compound; symmetry; system; theory; remark; volume per atom [Å³ per atom]; measured
hexagonal In5C3N; #186; (10-10)-plane biaxial strain: +1.5%; PBEsol; -; 16.8; -
monoclinic MoRu2; #12; ε_[100] = +2%, uniaxial; PET-OMat-S (machine-learned potential); -; 14.6; -
monoclinic Cd3Hg2ZnTe6; #8; (001)-plane biaxial strain: +1.5%; PET-MAD-S 1.6 (machine-learned potential); -; 34.7; -
Pd3Zn; Cmmm; -; TM; -; 14.3; -
cubic VGaF3; #221; (001)-plane biaxial strain: +2%; r2SCAN+rVV10; -; 14.2; -
rhombohedral AgGaS2; #160; -; PET-MAD-S 1.6 (machine-learned potential); -; 19.0; AgGaS2 (I-42d): volume 21.30 Å³/atom (diffraction)
monoclinic ordered Rb1.5Na0.5AuAs; #6; -; PET-MAD-S 1.6 (machine-learned potential); -; 30.7; -
CrPd12; Im-3; -; r2SCAN-L; not the ground state; 15.6; -
orthorhombic KRbMnF5; #47; -; r²SCAN; -; 17.8; -
Ba2PrRuO6; P4/mmm; +1.5% uniaxial strain along [100]; PBEsol; -; 14.6; -
trigonal HgZn5Se2Te4; #156; -; PET-MAD-S 1.6 (machine-learned potential); -; 27.6; -
WO3; P-421m; +0.5% biaxial strain in the (110) plane; r²SCAN; -; 14.1; unstrained WO3 (P21/c): volume 13.24 Å³/atom (diffraction)
trigonal Ti2C; #164; -; HSE06; -; 13.1; -
trigonal RuAgF6; #163; 10 GPa; PBEsol; -; 11.7; -
tetragonal ordered Sr0.5Ca0.5Co2O2; #97; -; r²SCAN; -; 15.5; -
tetragonal BeCdSnO4; #82; -; PBEsol; -; 13.4; -
cubic Pd; #229; -; GFN1-xTB (tight binding); -; 15.8; Pd (Fm-3m): volume 14.75 Å³/atom (diffraction)
hexagonal Ta4AuC2As; #187; -; r²SCAN; -; 14.5; -
triclinic C9H6AuClN3PS3; #2; 2 GPa; r2SCAN+D3(BJ); -; 12.4; C9H6AuClN3PS3 (P-1) at ambient pressure: volume 14.03 Å³/atom (100 K, diffraction)
tetragonal WIrNi2Ge2; #99; -; HISS; -; 13.0; -
monoclinic ordered Al2S0.5Se2.5; #12; -; PET-OMAD-S (machine-learned potential); -; 20.3; -
orthorhombic Ag2CdSiSe2Te2; #42; (001)-plane biaxial strain: -1%; PET-OMAD-S (machine-learned potential); -; 27.6; -
tetragonal TiVO4; #119; (001)-plane biaxial strain: +0.75%; PET-OMat-S (machine-learned potential); -; 11.7; -
orthorhombic C2N2S; #64; -; HSE06+D3; -; 20.3; C2N2S (Pbca): volume 18.88 Å³/atom (diffraction)
tetragonal Ti3Pd5; #123; ε_[100] = +1.2%, uniaxial; EAM (force field); -; 16.4; -
orthorhombic Ni5Sn; #65; (001)-plane biaxial strain: +1%; PET-OMat-S (machine-learned potential); -; 12.3; -
rhombohedral Mg2AsBiO6; #146; -; PBEsol; -; 11.4; -
cubic TaSn; #216; -; LDA; -; 29.2; -
trigonal BaMgAg2V2O8; #147; ε_[0001] = -1.6%, uniaxial; HSE06; -; 13.6; -
monoclinic Nb2MoAl12; #8; ε_[010] = +0.5%, uniaxial; PBEsol; -; 16.5; -
orthorhombic TaVNi8; #47; -; PBEsol; -; 11.3; -
tetragonal FeIr4In3; #123; (001)-plane biaxial strain: +2.4%; MACE-MPA-0 (machine-learned potential); -; 16.4; -